Simulation summary

Ag2 Mg3 Se4 [P-43m, No. 215] was studied in PET-OMat-S (machine-learned potential), where its shear modulus (VRH average) equals 11.66 GPa, its Young's modulus E in the Hill approximation equals 32.32 GPa, its C11 equals 58.68 GPa, its C12 equals 41.49 GPa, its C44 equals 14.30 GPa and its Poisson's ratio (Voigt–Reuss–Hill average) equals 0.386. Co1 Ru1 Si2 [P21, No. 4] was studied in MACE-MPA-0 (machine-learned potential), where its shear modulus (VRH average) equals 119.6 GPa, its Young's modulus E in the Hill approximation equals 303.2 GPa, its Poisson's ratio (Voigt–Reuss–Hill average) equals 0.268, its aggregate compressional wave velocity V_P equals 7.120 km s⁻¹, its v_t (polycrystal) equals 4.010 km s⁻¹ and its elastic Debye temperature θ_D equals 579.1 K. Zr3Al [Pm-3n] was studied in PET-OMAD-S (machine-learned potential), where its shear modulus (VRH average) equals 38.57 GPa, its Young's modulus E in the Hill approximation equals 101.6 GPa, its C11 equals 175.0 GPa, its C12 equals 51.88 GPa, its C44 equals 27.94 GPa and its Poisson's ratio (Voigt–Reuss–Hill average) equals 0.318. Measurements on Zr3Al (L1_2, Pm-3m) find a Young's modulus of 135 GPa. Ge1 Sn1 [R-3m, No. 166] was studied in MACE-MPA-0 (machine-learned potential), where its shear modulus (VRH average) equals 15.74 GPa, its Young's modulus E in the Hill approximation equals 42.60 GPa, its C11 equals 63.67 GPa, its C12 equals 33.78 GPa, its C13 equals 38.17 GPa and its C33 equals 97.08 GPa. Ge2 Nb1 Sb1 [R3m, No. 160] was studied in PET-OMat-S (machine-learned potential) (remark: doubtful: it relaxed to a cell whose proportions differ from the given one's by over 8%), where its shear modulus (VRH average) equals 22.55 GPa, its Young's modulus E in the Hill approximation equals 60.67 GPa, its C11 equals 102.8 GPa, its C12 equals 55.05 GPa, its C13 equals 50.07 GPa and its C33 equals 79.33 GPa. Within MACE-MPA-0 (machine-learned potential), Ru1 Si1 V1 [F-43m, No. 216] is found to have a shear modulus (VRH average) of 56.82 GPa, a Young's modulus E in the Hill approximation of 154.6 GPa, a C11 of 255.6 GPa, a C12 of 148.6 GPa, a C44 of 59.15 GPa and a Poisson's ratio (Voigt–Reuss–Hill average) of 0.360. Within r²SCAN, Al1 N4 Sc3 [P4/mmm, No. 123] is found to have a shear modulus (VRH average) of 170.6 GPa, a Young's modulus E in the Hill approximation of 405.4 GPa, a C11 of 449.3 GPa, a C12 of 66.67 GPa and a C13 of 125.6 GPa. ZrTi2N3 [Cmmm] was studied in PET-OMat-S (machine-learned potential), where its shear modulus (VRH average) equals 138.0 GPa, its Young's modulus E in the Hill approximation equals 348.8 GPa, its highest zone-center phonon frequency of the computed cell equals 622.6 1/cm, its total energy with respect to the I4/mmm-ordered phase equals 7.931 meV atom⁻¹, its Poisson's ratio (Voigt–Reuss–Hill average) equals 0.264 and its aggregate compressional wave velocity V_P equals 8.486 km s⁻¹. Within PET-MAD-S 1.6 (machine-learned potential), C3 Nb1 Si2 [P3m1, No. 156] is found to have a shear modulus (VRH average) of 112.7 GPa, a Young's modulus E in the Hill approximation of 285.5 GPa, a C11 of 384.5 GPa, a C12 of 86.70 GPa, a C13 of 119.3 GPa and a C33 of 425.3 GPa. Within SevenNet-0 (machine-learned potential), Mo2 N2 Ta1 W1 [P21/m, No. 11] is found to have a shear modulus (VRH average) of 72.61 GPa and a Young's modulus E in the Hill approximation of 199.5 GPa. wurtzite ZnS [P63mc] was studied in PET-OMAD-S (machine-learned potential), where its shear modulus (VRH average) equals 35.04 GPa, its Young's modulus E in the Hill approximation equals 91.02 GPa, its C11 equals 125.5 GPa, its C12 equals 56.33 GPa, its C13 equals 42.44 GPa and its C33 equals 145.3 GPa. Experimentally, ZnS (P63mc) has a shear modulus of 33.3 GPa (single crystal), a Young's modulus of 87.3 GPa (single crystal), a C11 of 122 GPa (single crystal, ultrasonic), a C12 of 59 GPa (single crystal, ultrasonic), a C13 of 45 GPa (wurtzite (2H), single crystal, 298 K) and a C33 of 140.8 GPa. Se [P3121] was studied in PET-MAD-S 1.6+D3(BJ) (machine-learned potential) (remark: doubtful: it relaxed to a cell whose proportions differ from the given one's by over 8%), where its shear modulus (VRH average) equals 8.03 GPa, its Young's modulus E in the Hill approximation equals 19.90 GPa, its C11 equals 14.71 GPa, its C12 equals 4.56 GPa, its C13 equals 8.79 GPa and its C33 equals 68.34 GPa. Experimentally, it has a shear modulus of 9.2 GPa (trigonal, isotropic value for single-crystal data), a Young's modulus of 23.4 GPa (trigonal, isotropic value calculated from elastic data), a C11 of 18.6 GPa (trigonal, single crystal, 298 K), a C12 of 7.1 GPa (hexagonal, single crystal, 300 K), a C13 of 20.2 GPa (single crystal) and a C33 of 74.1 GPa (hexagonal, single crystal, 300 K). N5 Nb2 Ti2 V1 [R3m, No. 160] was studied in MACE-MPA-0 (machine-learned potential), where its shear modulus (VRH average) equals 127.2 GPa, its Young's modulus E in the Hill approximation equals 330.1 GPa, its C11 equals 439.4 GPa, its C12 equals 167.2 GPa, its C13 equals 218.6 GPa and its C33 equals 354.6 GPa. Mo1 N2 Ti1 [R-3m, No. 166] was studied in MACE-MPA-0 (machine-learned potential), where its shear modulus (VRH average) equals 114.1 GPa, its Young's modulus E in the Hill approximation equals 301.1 GPa, its C11 equals 445.3 GPa, its C12 equals 195.4 GPa, its C13 equals 206.8 GPa and its C33 equals 398.3 GPa. cubic PbHfO3 [Pm-3m, No. 221] (optimized from Pm-3m input geometry) was studied in GGA-PBE, where its shear modulus (VRH average) equals 86.06 GPa, its Young's modulus E in the Hill approximation equals 220.1 GPa, its C11 equals 324.5 GPa, its C12 equals 86.47 GPa and its C44 equals 69.11 GPa. Mg2SnGeN4 [Pc] was studied in PET-OMat-S (machine-learned potential), where its shear modulus (VRH average) equals 73.29 GPa, its Young's modulus E in the Hill approximation equals 184.5 GPa, its Poisson's ratio (Voigt–Reuss–Hill average) equals 0.259, its aggregate compressional wave velocity V_P equals 6.952 km s⁻¹, its v_t (polycrystal) equals 3.966 km s⁻¹ and its elastic Debye temperature θ_D equals 555.4 K. Within GGA-PBEsol, Al3 As2 N1 [I-4m2, No. 119] is found to have a shear modulus (VRH average) of 46.50 GPa, a Young's modulus E in the Hill approximation of 119.9 GPa, a C11 of 178.9 GPa, a C12 of 56.21 GPa and a C13 of 72.89 GPa. Within GGA-PBEsol, Hg3 S2 Te1 [P3m1, No. 156] (with the lattice vectors of Cd3S2Te) is found to have a shear modulus (VRH average) of 12.13 GPa, a Young's modulus E in the Hill approximation of 33.99 GPa, a C11 of 79.35 GPa, a C12 of 48.17 GPa, a C13 of 43.80 GPa and a C33 of 88.55 GPa. Ga1 In3 N4 [P-43m, No. 215] was studied in PET-OMAD-S (machine-learned potential), where its shear modulus (VRH average) equals 60.15 GPa, its Young's modulus E in the Hill approximation equals 157.9 GPa, its C11 equals 188.2 GPa, its C12 equals 117.0 GPa, its C44 equals 85.50 GPa and its Poisson's ratio (Voigt–Reuss–Hill average) equals 0.313. Within GGA-PBEsol, Cl1 Na1 O3 [P21/m, No. 11] is found to have a shear modulus (VRH average) of 6.76 GPa, a Young's modulus E in the Hill approximation of 18.57 GPa, a Poisson's ratio (Voigt–Reuss–Hill average) of 0.374, an aggregate compressional wave velocity V_P of 3.639 km s⁻¹ and a v_t (polycrystal) of 1.631 km s⁻¹. Measurements on Cl1 Na1 O3 (cubic, P213) find a shear modulus of 13.8 GPa (298 K, Hill average of single-crystal constants, ultrasonic pulse), a Poisson's ratio of 0.271 (298 K, Hill average of single-crystal constants, ultrasonic pulse), a longitudinal speed of sound of 4.209 km/s (298 K, Hill average of single-crystal constants, resonance) and a transverse speed of sound of 2.358 km/s (298 K, Hill average of single-crystal constants, ultrasonic pulse). Ir1 Si4 Ti3 [Pm, No. 6] was studied in PET-OMat-S (machine-learned potential), where its shear modulus (VRH average) equals 68.73 GPa, its Young's modulus E in the Hill approximation equals 179.9 GPa, its Poisson's ratio (Voigt–Reuss–Hill average) equals 0.309, its aggregate compressional wave velocity V_P equals 6.229 km s⁻¹, its v_t (polycrystal) equals 3.277 km s⁻¹ and its elastic Debye temperature θ_D equals 447.0 K. Al1 Nb1 [Cmmm, No. 65] was studied in PET-OMAD-S (machine-learned potential), where its shear modulus (VRH average) equals 57.72 GPa, its Young's modulus E in the Hill approximation equals 152.7 GPa, its Poisson's ratio (Voigt–Reuss–Hill average) equals 0.323, its aggregate compressional wave velocity V_P equals 6.034 km s⁻¹, its v_t (polycrystal) equals 3.087 km s⁻¹ and its elastic Debye temperature θ_D equals 404.9 K. Within GGA-PBE, N3 Sc2 Y1 [Immm, No. 71] is found to have a shear modulus (VRH average) of 136.1 GPa, a Young's modulus E in the Hill approximation of 326.4 GPa, a Poisson's ratio (Voigt–Reuss–Hill average) of 0.199, an aggregate compressional wave velocity V_P of 8.655 km s⁻¹, a v_t (polycrystal) of 5.303 km s⁻¹ and an elastic Debye temperature θ_D of 748.4 K. tiemannite (HgSe) was studied in GGA-PBEsol, where its shear modulus (VRH average) equals 14.05 GPa, its Young's modulus E in the Hill approximation equals 38.65 GPa, its C11 equals 61.19 GPa, its C12 equals 46.88 GPa and its C44 equals 22.03 GPa. Experimentally, it has a shear modulus of 14.8 GPa (isotropic average of measured elastic constants), a C11 of 69 GPa (0 K, 10 MHz ultrasonic pulse-echo), a C12 of 46.4 GPa (ultrasonic) and a C44 of 22.7 GPa (ultrasonic wave velocities). K2 La2 O10 Si3 [I4/mmm, No. 139] was studied in MACE-MPA-0 (machine-learned potential), where its shear modulus (VRH average) equals 73.44 GPa, its Young's modulus E in the Hill approximation equals 182.8 GPa, its C11 equals 236.6 GPa, its C12 equals 102.9 GPa, its C13 equals 71.00 GPa and its C33 equals 150.6 GPa. Ag2 In1 O4 Sc1 [P-3m1, No. 164] was studied in GGA-PBEsol, where its shear modulus (VRH average) equals 35.63 GPa, its Young's modulus E in the Hill approximation equals 97.98 GPa, its C11 equals 189.5 GPa, its C12 equals 71.18 GPa and its C13 equals 91.38 GPa. cuprite Cu2O was studied in CHGNet 0.3.0 (machine-learned potential), where its shear modulus (VRH average) equals 1.67 GPa, its Young's modulus E in the Hill approximation equals 4.98 GPa, its C11 equals 147.2 GPa, its C12 equals 137.8 GPa, its C44 equals 0.68 GPa and its Poisson's ratio (Voigt–Reuss–Hill average) equals 0.494. As measured, it has a shear modulus of 10.3 GPa (Cu2O type, 293 K, Hill average from single-crystal elastic constants, ultrasonic pulse), a Young's modulus of 30.12 GPa, a C11 of 121 GPa, a C12 of 108.6 GPa (cuprite, 293 K), a C44 of 12.1 GPa (pulse-echo) and a Poisson's ratio of 0.455 (Cu2O type, Hill average from single-crystal elastic constants, ultrasonic pulse). Ba1 I1 In1 O2 [Cmcm, No. 63] was studied in PBE+D4, where its shear modulus (VRH average) equals 15.90 GPa, its Young's modulus E in the Hill approximation equals 41.21 GPa, its Poisson's ratio (Voigt–Reuss–Hill average) equals 0.296, its aggregate compressional wave velocity V_P equals 3.236 km s⁻¹ and its v_t (polycrystal) equals 1.742 km s⁻¹. Within SevenNet-l3i5 (machine-learned potential), Hf3 N8 Ti5 [P4mm, No. 99] is found to have a shear modulus (VRH average) of 125.0 GPa, a Young's modulus E in the Hill approximation of 321.6 GPa, a total energy with respect to the Pmmm-ordered phase of -4.483 meV atom⁻¹, a Poisson's ratio (Voigt–Reuss–Hill average) of 0.286, an aggregate compressional wave velocity V_P of 6.914 km s⁻¹ and a v_t (polycrystal) of 3.786 km s⁻¹. Within PET-OMat-S (machine-learned potential), HgCd2Te3 [P3m1] is found to have a shear modulus (VRH average) of 13.09 GPa, a Young's modulus E in the Hill approximation of 34.75 GPa, a C11 of 55.02 GPa, a C12 of 24.62 GPa, a C13 of 21.00 GPa and a C33 of 58.57 GPa. Br1 Cl5 Cs2 Sr2 [I4/mmm, No. 139] was studied in SevenNet-0 (machine-learned potential), where its shear modulus (VRH average) equals 9.58 GPa, its Young's modulus E in the Hill approximation equals 24.84 GPa, its C11 equals 34.16 GPa, its C12 equals 20.61 GPa, its C13 equals 8.42 GPa and its C33 equals 40.34 GPa. Within PET-OMat-S (machine-learned potential), Hf1 Nb1 O8 Zr2 [Pmm2, No. 25] is found to have a shear modulus (VRH average) of 43.15 GPa and a Young's modulus E in the Hill approximation of 119.2 GPa.